First-principles data

We ran rVV10 on rocksalt germanium selenide and found that its formation energy per atom is -0.26 eV/atom. Measurements on GeSe (Pnma) find a formation enthalpy of -50.3 kJ/mol (298.15 K, fluorine combustion calorimetry). We ran vdW-DF on SnWO5 (I4mm) and found that its formation energy per atom is -1.73 eV/atom. We ran PET-OMAD-S (machine-learned potential) on TiPtS4 (C2/m) (remark: doubtful: it includes the strain energy of another functional's geometry) and found that its formation energy per atom is -0.82 eV/atom. When Sn3As4 (P63/m) is calculated with GGA-PBE, the formation energy per atom is 0.15 eV/atom. When ScIrPd (Imma) is calculated with MACE-MPA-0 (machine-learned potential), the formation energy per atom is -0.66 eV/atom. When Ca2Sb (I4/mmm) is calculated with PET-MAD-S 1.6 (machine-learned potential), the formation energy per atom is -1.06 eV/atom. We ran rSCAN on ordered SnS0.25Se1.75 (P3m1) (remark: doubtful: it includes the strain energy of another functional's geometry) and found that its formation energy per atom is -0.42 eV/atom. We ran WC on K3BrI2 (P-3m1) and found that its formation energy per atom is -1.83 eV/atom. We ran GGA-PBE on ordered Mg0.125Cd0.125Zn0.75S (P-42m) and found that its formation energy per atom is -0.85 eV/atom. We ran GGA-PBEsol on Ga2InAlP4 (P3m1) (P3m1 order with 10% unlike pairs) and found that its formation energy per atom is -0.36 eV/atom. When Sn5S3Se2 (Imm2) is calculated with GGA-PBE, the formation energy per atom is -0.41 eV/atom. We ran GGA-PBE on alpha-silicon nitride and found that its formation energy per atom is -1.10 eV/atom. Measurements on it find a formation enthalpy of -828.7 kJ/mol (powder, 298.15 K, fluorine combustion calorimetry). We ran GGA-PBEsol on cubic rhenium trioxide (Pm-3m) (relaxed from Im-3) and found that its formation energy per atom is -1.73 eV/atom. Experiment gives it a formation enthalpy of -589.1 kJ/mol (298 K). When Nd6RuFe6In16 (I4/mmm) is calculated with GGA-PBE, the formation energy per atom is -0.10 eV/atom. We ran PBE+U on V2SeO6 (P42/mnm) and found that its formation energy per atom is -1.93 eV/atom. We ran PET-MAD-S 1.6 (machine-learned potential) on K2RbScCl6 (Fm-3m) and found that its formation energy per atom is -2.29 eV/atom. We ran GGA-PBE on Sc2RuAlO6 (I4/m) and found that its formation energy per atom is -2.35 eV/atom. When Pt3RhAl4 (R3) is calculated with DFT-LDA, the formation energy per atom is -1.04 eV/atom. When Ca3La3Sn2 (Pmmm) is calculated with PBE+D3(BJ) (remark: doubtful: it includes the strain energy of another functional's geometry), the formation energy per atom is -0.46 eV/atom. When ordered CaCd0.5Zn0.5S2 (P4/mmm) is calculated with PET-OMAD-S (machine-learned potential), the formation energy per atom is -1.31 eV/atom. When Pd4GeSi3 (Pm) is calculated with SevenNet-l3i5 (machine-learned potential), the formation energy per atom is -0.52 eV/atom. When KNaMn4O9 (C2/m) is calculated with PBE+U, the formation energy per atom is -1.79 eV/atom. We ran PBE+D3(BJ) on ordered GaTe0.25Se0.25S0.5 (P3m1) and found that its formation energy per atom is -0.54 eV/atom. When CdNiSeTe (Cm) is calculated with PET-OMat-S (machine-learned potential), the formation energy per atom is -0.26 eV/atom. When ordered NiGe0.25Si0.75 (R3) is calculated with r²SCAN, the formation energy per atom is -0.28 eV/atom. When MoC2 (P6222) is calculated with r²SCAN, the formation energy per atom is 1.25 eV/atom. We ran GGA-PBEsol on PrBi2O4Cl (P4/mmm) and found that its formation energy per atom is -2.03 eV/atom. We ran r²SCAN on CoFe (C2/m) (remark: doubtful: it includes the strain energy of another functional's geometry) and found that its formation energy per atom is -0.13 eV/atom. When Ga3Al4P7 (R3m) (ordering with R3m symmetry, 14% of pairs unlike) is calculated with GGA-PBEsol, the formation energy per atom is -0.51 eV/atom. When HfNbS4 (P-4m2) is calculated with GGA-PBE, the formation energy per atom is -1.00 eV/atom. When In2GaPAs2 (Imm2) is calculated with GGA-PBEsol, the formation energy per atom is -0.23 eV/atom. When MgBi2TiS6 (R3) is calculated with PET-OMat-S (machine-learned potential), the formation energy per atom is -0.80 eV/atom.